Computed values

compound & symmetry & case & theory & remark & result & observed \\
\hline
PdAuAgPb & No. 166 & at 5 GPa & GGA-PBE & - & average volume per atom 18.6 Å³/atom & - \\
TaNbN$_{2}$ & No. 174 & - & PET-OMAD-S (machine-learned potential) & without LO-TO splitting & top zone-centre optical mode 710 cm-1 & - \\
InP (indium monophosphide) & - & +1% biaxial strain in the (001) plane & Vashishta (force field) & - & total energy per atom referenced to zero strain 1.470 meV/atom; mean in-plane stress (negative in compression) 0.924 GPa & - \\
BiAlO3 & R3m & -1.5% biaxial strain in the (0001) plane & r²SCAN & - & electron effective mass m* 0.31 m₀ & - \\
ZrGeO$_{4}$ (zirconium orthogermanate) & No. 65 & - & rigid-ion Morse (force field) & - & bulk modulus B$_{0}$ 275 GPa & ZrGeO4 (I41/a): bulk modulus 238 GPa \\
Si$_{2}$P$_{2}$O & No. 36 & +1% biaxial strain in the (001) plane & GGA-PBE & - & electron effective mass m* 0.47 m₀ & - \\
Sr$_{2}$HfZrN$_{4}$ & No. 12 & +3% uniaxial strain along [100] & GGA-PBEsol & - & longest Hf–neighbour distance in the first coordination sphere 2.254 angstrom; mean transverse strain ε$_{trans}$ -0.513 % & - \\
HfSnO$_{4}$ & No. 115 & - & GGA-PBEsol & - & computed E$_{gap}$ 1.70 eV & - \\
Dy$_{3}$AlN & No. 221 & - & MS2 & doubtful: it includes the strain energy of another functional's geometry & E$_{form}$ -0.88 eV per atom & - \\
Ba$_{2}$ZrRuO$_{6}$ & No. 123 & - & SevenNet-l3i5 (machine-learned potential) & without LO-TO splitting & top zone-centre optical mode 678 cm-1 & - \\
Sb2STe2 & R3m & +1% biaxial strain in the (0001) plane & PBE+D3(BJ) & - & total energy per atom referenced to zero strain 1.372 meV/atom; mean in-plane stress (negative in compression) 0.776 GPa & - \\
Hf$_{3}$IrSi$_{4}$ & No. 6 & - & DFT-LDA & - & DOS within ~0.2 eV of E$_{F}$ 0.374 states/eV per atom & - \\
NiB$_{2}$O$_{4}$F & No. 145 & - & PBE+U & - & maximum spin magnetic moment on a single atom 1.730 μ_B & - \\
Ga$_{3}$As$_{3}$H$_{2}$ & - & freestanding sheet & GGA-PBEsol & - & m$_{h}$* (harmonic average over directions) 0.134 m₀ & - \\
VWN$_{2}$ & No. 25 & -1.6% uniaxial strain along [001] & PBE+rVV10L & - & average volume per atom 9.4 Å³/atom & - \\
WO$_{2}$ (tungsten(IV) oxide) & No. 160 & - & rVV10 & - & bulk modulus B$_{0}$ 112 GPa & - \\
NaLiSbNbS6 & R3 & - & GGA-PBE & - & E$_{form}$ -0.71 eV per atom & - \\
In$_{8}$Te$_{3}$Se$_{3}$S$_{2}$ & No. 156 & +2.4% shear strain between [11-20] and [0001] & PBE+D3(BJ) & - & total energy per atom referenced to zero strain 0.510 meV/atom; shearing stress 0.218 GPa & - \\
β-SbO2 & C2/c & +1.6% uniaxial strain along [001] & HSE06@PBE & - & computed E$_{gap}$ 3.29 eV & unstrained SbO2 (phase not stated): optical gap 2.95 eV (UV spectroscopy) \\
hexagonal lithium iodide & - & - & GGA-PBEsol & - & crystal density 3.495 g/cc; average nearest-neighbour interatomic distance 2.743 angstrom; lattice parameter a 4.496 angstrom; unit cell dimension c 7.266 angstrom; mean distance between the lithium site and the 4 closest atoms 2.744 angstrom & LiI (NaCl structure, Fm-3m): density 4.061 g/cm³ (298 K, X-ray density, X-ray diffraction); LiI (P63mc): a = 4.514, c = 7.311 Å (film, X-ray diffraction) \\
SnGeSiO$_{6}$ & No. 3 & - & GGA-PBE & - & electron effective mass m* 0.49 m₀ & - \\
ScVCl$_{8}$ & No. 3 & - & SevenNet-l3i5+D3(BJ) (machine-learned potential) & - & bulk modulus B$_{0}$ 11 GPa & - \\
Y$_{2}$O$_{3}$ (yttrium sesquioxide) & No. 167 & -2.4% biaxial strain in the (11-20) plane & r²SCAN & doubtful & m$_{h}$* (harmonic average over directions) 1.737 m₀ & - \\
CuNiF$_{4}$ & No. 65 & - & GGA-PBE & doubtful & E$_{form}$ -1.57 eV per atom & - \\